Computed values

1. MnNiO6Y2 (P-6m2): GGA-PBEsol net magnetic moment 0.38 μB/atom; vs experiment: MnNiO6Y2 (P21/c): saturation moment per atom = 0.485 μB (polycrystal, magnetisation at 5 K and 5 T)
2. SnHfSiO6 (P2), +1% biaxial strain in the (001) plane: GGA-PBEsol calculated smallest direct gap 3.261 eV
3. HgMg3S2Se2 (Cm): GLLB-SC mean electron effective mass 0.21 m_e
4. Al5Co2Cu2Ni (P4mm), (001) biaxial strain, ε = +1.5%: SevenNet-l3i5 (machine-learned potential) energy relative to the unstrained cell 1.508 meV/atom, mean in-plane stress, positive in tension 1.229 GPa